ordered Rb0.5Na0.5HI2 (I222)
functional: HSE06
remark: without LO-TO splitting
highest-frequency Γ mode without LO–TO splitting: 721 1/cm

NiAs-type SnIr, +1.5% biaxial (11-20) strain at constant perpendicular cell length
functional: HSE06
remark: without LO-TO splitting
highest-frequency Γ mode without LO–TO splitting: 167 1/cm

Ag2CdSiSe4 (I-42m), +0.5% uniaxial strain along [001]
functional: HSE06
remark: without LO-TO splitting
highest-frequency Γ mode without LO–TO splitting: 418 1/cm

ReNCl4 (I4), at 4 GPa
functional: rVV10
remark: without LO-TO splitting
highest-frequency Γ mode without LO–TO splitting: 972 1/cm

SnZn2AuSr (I4mm)
functional: HISS
remark: without LO-TO splitting
highest-frequency Γ mode without LO–TO splitting: 169 1/cm

Ca3NBi (P63/mmc)
functional: PBEsol
remark: without LO-TO splitting
highest-frequency Γ mode without LO–TO splitting: 590 1/cm

ScGeTe (P4/nmm)
functional: PBEsol
remark: without LO-TO splitting
highest-frequency Γ mode without LO–TO splitting: 228 1/cm

Au4PtBa (Cmmm), at 2 GPa
functional: r²SCAN
remark: without LO-TO splitting
highest-frequency Γ mode without LO–TO splitting: 180 1/cm

AlBAs2 (P-4m2), (001) plane strained biaxially by +0.75%
functional: HSE06
remark: without LO-TO splitting
highest-frequency Γ mode without LO–TO splitting: 637 1/cm

HfSc2N (Immm), (001) plane strained biaxially by -2.4%
functional: PBEsol
remark: without LO-TO splitting
highest-frequency Γ mode without LO–TO splitting: 576 1/cm

Cd3BeS2Se2 (R3m), (10-10) plane strained biaxially by +0.5%
functional: PBEsol
remark: without LO-TO splitting
highest-frequency Γ mode without LO–TO splitting: 583 1/cm

PtSnS3Se (Cm), +2% [001] uniaxial strain
functional: r²SCAN+D3(BJ)
remark: without LO-TO splitting
highest-frequency Γ mode without LO–TO splitting: 330 1/cm

ordered PbSi0.25Ge0.75 (R3m)
functional: HSE06
remark: without LO-TO splitting
highest-frequency Γ mode without LO–TO splitting: 382 1/cm

Ba4PoTe3 (Pm-3m), (001) plane strained biaxially by +2.4%
functional: r²SCAN
remark: without LO-TO splitting
highest-frequency Γ mode without LO–TO splitting: 100 1/cm

CuO (P42/mmc)
functional: PET-OMAD-S (machine-learned potential)
remark: without LO-TO splitting
highest-frequency Γ mode without LO–TO splitting: 528 1/cm
lab value: CuO (monoclinic tenorite, C2/c): highest zone-centre phonon = 633.5 cm⁻¹ (powder, in situ Raman)

HgSr2O2Br2 (C2/m)
functional: r²SCAN+D3(BJ)
remark: without LO-TO splitting
highest-frequency Γ mode without LO–TO splitting: 597 1/cm

ZrAuGa (F-43m)
functional: LDA
remark: without LO-TO splitting
highest-frequency Γ mode without LO–TO splitting: 204 1/cm

CaMgTe2 (P4/mmm)
functional: BLYP
remark: without LO-TO splitting
highest-frequency Γ mode without LO–TO splitting: 172 1/cm

21R-SiC (R3m)
functional: PBEsol
remark: without LO-TO splitting
highest-frequency Γ mode without LO–TO splitting: 939 1/cm
lab value: SiC (3-layer polytype, F-43m): highest zone-centre phonon = 795 cm⁻¹ (Raman)

ordered In0.5Ga0.5As0.5Sb0.5 (P21/m)
functional: HSE06
remark: without LO-TO splitting
highest-frequency Γ mode without LO–TO splitting: 220 1/cm

NiHf2Si2 (Immm), fixed Hf2PdSi2 cell
functional: PBEsol
remark: without LO-TO splitting
highest-frequency Γ mode without LO–TO splitting: 354 1/cm

PbNb5 (Cmmm)
functional: PBEsol
remark: without LO-TO splitting
highest-frequency Γ mode without LO–TO splitting: 236 1/cm

ZrCl4 (I-42m)
functional: SevenNet-l3i5+D3(BJ) (machine-learned potential)
remark: without LO-TO splitting
highest-frequency Γ mode without LO–TO splitting: 395 1/cm

beta′-Cu4Ti
functional: PBEsol
remark: without LO-TO splitting
highest-frequency Γ mode without LO–TO splitting: 278 1/cm

Al2CuTi (Imm2), fixed CoCuAl2 cell
functional: PET-OMat-S (machine-learned potential)
remark: without LO-TO splitting
highest-frequency Γ mode without LO–TO splitting: 485 1/cm

Al2BP2As (P3m1)
functional: r²SCAN
remark: without LO-TO splitting
highest-frequency Γ mode without LO–TO splitting: 698 1/cm

cubic CaSiO3 perovskite (Pm-3m), -1% uniaxial strain along [001]
functional: PBEsol
remark: without LO-TO splitting
highest-frequency Γ mode without LO–TO splitting: 775 1/cm

Sc3Au2Zn3 (P-62m)
functional: PBEsol
remark: without LO-TO splitting
highest-frequency Γ mode without LO–TO splitting: 255 1/cm

ZnCaGe (P63mc), at 0.5 GPa
functional: HSE06
remark: doubtful: it relaxed to a cell whose proportions differ from the given one's by over 8%; without LO-TO splitting
highest-frequency Γ mode without LO–TO splitting: 236 1/cm

β-GaCo
functional: PET-OMAD-S (machine-learned potential)
remark: without LO-TO splitting
highest-frequency Γ mode without LO–TO splitting: 237 1/cm

CdCuAgSiSe4 (I-4), +1.2% [110] uniaxial strain
functional: r²SCAN
remark: without LO-TO splitting
highest-frequency Γ mode without LO–TO splitting: 397 1/cm

PtZrSe3Te (P3m1)
functional: rVV10
remark: without LO-TO splitting
highest-frequency Γ mode without LO–TO splitting: 234 1/cm